Within r2SCANh, AlInP2 (P-4m2) is found to have an E_f of -0.6 eV/atom.
F48PS7 (Im-3m) was studied in rev-vdW-DF2, where its E_f equals -1.8 eV/atom.
CdHg2Te3 (Cc) was studied in r2SCAN+rVV10, where its E_f equals -0.3 eV/atom.
Within r2SCAN meta-GGA, FeB-type SiTi is found to have an E_f of -0.8 eV/atom. Experiment gives it a formation enthalpy of -143 kJ/mol, or -0.741 eV/atom (mass spectrometry).
Ga3HfNi12 (Im-3m) was studied in r2SCAN meta-GGA, where its E_f equals -0.3 eV/atom.
Hg8Cd3VTe12 (P1) was studied in r2SCAN+rVV10, where its E_f equals -0.2 eV/atom.
Within r2SCAN+rVV10, SiTeZr (P4/nmm) is found to have an E_f of -0.9 eV/atom.
Within r2SCAN meta-GGA, Bi3Nb12O36W (P1) is found to have an E_f of -2.6 eV/atom.
LaAuSb2 (P4/nmm) was studied in r2SCAN meta-GGA, where its E_f equals -0.9 eV/atom.
Bi2CoFeO6 (R3) was studied in r2SCAN meta-GGA, where its E_f equals -1.3 eV/atom.
Within r2SCAN meta-GGA, CaHf3N4 (Cmmm) is found to have an E_f of -1.9 eV/atom.
Within r2SCAN+rVV10, CaHf(BO3)2 (R-3) is found to have an E_f of -3.2 eV/atom.
CaNSr (R3m) was studied in r2SCAN meta-GGA, where its E_f equals -0.8 eV/atom.
Be3Fe (Pm-3m) was studied in r2SCAN meta-GGA, where its E_f equals -0.2 eV/atom.
cubic AsGa was studied in r2SCAN meta-GGA, where its E_f equals -0.5 eV/atom. In the lab, it shows a formation enthalpy of -71 kJ/mol (298 K).
Within r2SCAN meta-GGA, Sc2GeS (I41/amd) is found to have an E_f of -1.5 eV/atom.
Within optB86b-vdW, BiLaOSe2 (P4/nmm) is found to have an E_f of -1.8 eV/atom.
LaGaGe (P3m1) was studied in r2SCAN meta-GGA, where its E_f equals -0.9 eV/atom.
Within r2SCAN meta-GGA, Hf3ZrO (R3) is found to have an E_f of -1.2 eV/atom.
Be8Cd7Ge16P32Pb (I-4) was studied in r2SCANh, where its E_f equals -0.2 eV/atom.
Within r2SCAN meta-GGA, Ir2Ru (P-3m1) is found to have an E_f of 0.0 eV/atom.
Within r2SCAN+rVV10, GeS3 (P2_1/m) is found to have an E_f of -0.1 eV/atom.
Within B3LYP, La16Bi15ScO48 (R3) is found to have an E_f of -2.5 eV/atom.
Sr2MnTeO6 (P21/c) was studied in r2SCAN meta-GGA, where its E_f equals -2.3 eV/atom.
As8Se3 (R-3m) was studied in r2SCAN+D4, where its E_f equals 0.0 eV/atom.
Within r2SCAN+rVV10, AsBiO4 (I4_1/a) is found to have an E_f of -1.5 eV/atom. Experimentally, AsBiO4 (phase not stated) has a formation enthalpy of -795.21 kJ/mol, or -1.3736 eV/atom (298.15 K).
Within r2SCAN meta-GGA, CdGeP2 chalcopyrite is found to have an E_f of -0.2 eV/atom. Measurements on it find a formation enthalpy of -0.252 eV/atom.
AgCuGeSe3 (Cc) was studied in HSE06 hybrid DFT, where its E_f equals -0.3 eV/atom.
Within r2SCAN meta-GGA, ZnGaAsS (Pmn21) is found to have an E_f of -0.7 eV/atom.
Within r2SCANh, AgCuHgSe4Sn (I-4) is found to have an E_f of -0.4 eV/atom.
Within r2SCAN+U+rVV10, delafossite CrCuO2 is found to have an E_f of -1.8 eV/atom. As measured, it has a formation enthalpy of -670.8 kJ/mol (delafossite 3R, powder, 298 K, third-law analysis of literature emf data with measured heat capacity).
Within r2SCAN meta-GGA, Ca2Ge3HNaO9 (P-1) is found to have an E_f of -2.2 eV/atom.